crystal; space group; case; experiment; method; remark; result
La3CuGeSe7; P63; -; volume 25.46 Å³/atom (diffraction); DFT (PBEsol); -; cell volume per atom 24.8 Å³/atom
Na2MoBr6; #148; -3% uniaxial strain along [11-20]; -; hybrid DFT (HSE06); doubtful; computed band gap E_g 1.11 eV
MgZn2S3; #156; at 1 GPa; -; DFT (PBEsol); -; computed band gap E_g 2.31 eV
W4Cu; #139; -; -; MACE-MPA-0 (machine-learned potential); -; frequency of the lowest Γ-point optical mode (negative values denote imaginary frequencies) 73.79 1/cm
Na2In3Br5; #12; -; -; r2SCAN+SOC; -; E_f -1.22 eV per atom
RuNO2F6; #65; -; -; HSE06+D3(BJ); -; cell volume per atom 13.9 Å³/atom
Mo3Nb; Cmcm; -; -; r2SCAN-L; -; electronic density of states near the Fermi level (within about 0.2 eV) 0.483 states/eV per atom
ZrPt2SSe5; P3m1; -; -; rVV10; -; electronic density of states near the Fermi level (within about 0.2 eV) 0.138 states/eV per atom